CsRbSnI6 (space group P4/nmm, #129) by DFT (LDA) => volume 40.3 Å3/atom
GaIn5As3Sb3 (space group Pmm2, #25) by SevenNet-l3i5 (machine-learned potential) => E_f -0.18 eV/atom
CaIn (space group Pm-3m, #221) by v2-sregTM => electronic DOS in a window of about ±0.2 eV centered on the Fermi energy 0.479 states/eV per atom, mean magnitude of the group velocity on the Fermi surface 8.969 10⁵ m/s
Eu2H3Br (space group P-3m1, #164) by DFT-r2SCAN => largest local spin magnetic moment μ_spin 6.567 μB
Ba2SrSn2O7 (space group I4/mmm, #139) by SevenNet-l3i5 (machine-learned potential) (remark: without LO-TO splitting) => highest optical phonon frequency at Γ 690 cm^-1
B2 TiRu (space group Pm-3m, #221), +0.75% uniaxial strain along [111] by DFT-HSE06 (remark: doubtful: the run may have ended in a false, metastable or unconverged electronic or spin state) => electronic DOS in a window of about ±0.2 eV centered on the Fermi energy 0.148 states/eV per atom
GeWS2Se2 (space group C2/m) by rVV10 => volume 22.2 Å3/atom
C2H2N2S (space group Pnma, #62) by r2SCAN+rVV10 => m_e* 1.75 m_0
LaTaO4 (space group I41/a, #88), at 5 GPa by DFT-HSE06 => volume 13.5 Å3/atom [experiment: LaTaO4 (Cmc21) at ambient pressure: volume = 13.72 Å³/atom (diffraction)]
CuBr2 (space group I-42d, #122) by SCAN => electronic DOS in a window of about ±0.2 eV centered on the Fermi energy 1.409 states/eV per atom
Ti4S2Se5Te (space group P3m1, #156), on the lattice of Hf4S2Se5Te by r2SCAN+D3(BJ) => average nearest-neighbor distance 2.572 angstrom, average distance from the Ti site to its 6 nearest neighbors 2.595 angstrom
zinc-blende MoN by SevenNet-0 (machine-learned potential) => E_f -0.17 eV/atom [experiment: MoN (phase not stated): formation enthalpy = -70 kJ/mol]
In2Cu3 (space group R-3m, #166) by r2SCAN+rVV10 => electronic DOS in a window of about ±0.2 eV centered on the Fermi energy 0.346 states/eV per atom
NaP3O8 (space group C2/m, #12), -1% uniaxial strain along [001] by DFT-HSE06 => volume 11.3 Å3/atom
MgBe4SSe4 (space group R3m, #160), +2% biaxial strain in the (10-10) plane by DFT-HSE06 => calculated bandgap 2.89 eV
Lu2ScAlO6 (space group C2/m, #12), +1.5% uniaxial strain along [010] by MACE-MPA-0 (machine-learned potential) => E(ε) − E(0) 1.834 meV per atom, tension-positive uniaxial stress 3.475 GPa
Mg4PdZn2 (space group R-3m, #166) by HISS => volume 18.8 Å3/atom
Hf2CrSi2 (space group C2/m, #12), no spin by vdW-DF => calculated bandgap 0.00 eV
SrAgAs (space group I41md) by DFT-r2SCAN => crystallographic density D_x 5.867 g/cm^3, average nearest-neighbor distance 2.843 angstrom, a-axis length 4.418 angstrom, lattice parameter c 15.68 angstrom, shortest Ag nearest-neighbor distance 2.577 angstrom
V2FeC2 (space group Cmc21, #36) by MS-B86bl => electronic DOS in a window of about ±0.2 eV centered on the Fermi energy 0.674 states/eV per atom, spin polarization near the Fermi level -7.84 %, largest local spin magnetic moment μ_spin 1.648 μB
α-cristobalite GeO2, +2.4% biaxial strain in the (100) plane, other dimensions held by AK13 => directionally averaged hole effective mass (harmonic mean) 3.617 m_0
Ru2SiGe (space group P-3m1) by PET-OMAD-S (machine-learned potential) => volume 12.9 Å3/atom
C10H12N2O8Te2 (space group P-1, #2) by MGGAC => calculated bandgap 3.26 eV
Ca3PbH2 (space group Cmcm) by DFT-r2SCAN => a-axis length 8.886 angstrom, lattice parameter b 11.41 angstrom, lattice parameter c 5.266 angstrom, crystallographic density D_x 4.096 g/cm^3, average nearest-neighbor distance 2.420 angstrom [experiment: a = 8.937, b = 11.47, c = 5.255 Å (296 K, diffraction, on the paper's own axes)]